When the (010) facet of MgO4W (P-1) is calculated with r²SCAN, the surface energy per unit area is 0.50 J m⁻².
We ran r²SCAN on Cl6MgZr (P-31c) and found that its volume per atom is 27.0 Å³ per atom.
We ran r2SCAN+rVV10 on the (101) facet of Pt3Rh6Se16 (P2/m) and found that its surface energy per unit area is 0.55 J m⁻².
We ran GGA-PBEsol on Zr3GaC2Sb (R3m) and found that its shear modulus G is 78 GPa and its Young's modulus is 197 GPa.
We ran r2SCAN+rVV10 on Cs2InRhSe2Te2 (P-3m1) and found that its lowest antisite pair formation energy is 2.78 eV.
When CsKAgNbS4 (Fdd2) is calculated with HSE, the calculated bandgap is 3.04 eV.
When CSi (Ima2) is calculated with HSE, the calculated direct gap E_g^dir is 2.65 eV, the density is 3.21 g cm⁻³ and the ΔE vs. competing phases is 75 meV atom⁻¹. In the lab, CSi (3C, F-43m) shows a smallest direct gap of 6.0 eV (298 K). In the lab, CSi (P63mc) shows a density of 3.217 g/cm³ (green abrasive grain, 99.5% CSi).
We ran r2SCAN+U on Ag6Mo2O9 (R-3m) and found that its volume per atom is 15.2 Å³ per atom.
When the (101) facet of P9Ti8 (C2/m) is calculated with r²SCAN, the workfunction is 4.32 eV.
When Ca2SnSrTe4 (I4/mmm) is calculated with r2SCAN+rVV10, the volume per atom is 33.4 Å³ per atom.
When the (210) facet of CO3Ra (Pnma) is calculated with r2SCAN+rVV10, the surface energy per unit area is 0.53 J m⁻².
We ran r²SCAN on O2Si (R-3) and found that its volume per atom is 17.1 Å³ per atom. Experimentally, O2Si (P3221) has a volume of 12.58 Å³/atom (298 K, diffraction).
We ran r²SCAN on AgAuPdZr (Pmn21) and found that its volume per atom is 17.4 Å³ per atom.
When the (101) facet of H4Li4Rh (I4/m) is calculated with GGA-PBEsol, the workfunction is 2.81 eV.
When the (331) facet of In26MoP26Sn (F-43m) is calculated with r²SCAN (remark: may be polar), the surface energy per unit area is 0.72 J m⁻².
We ran r²SCAN on KNi2P4 (I4/mmm) and found that its enthalpy of formation is -0.48 eV/atom.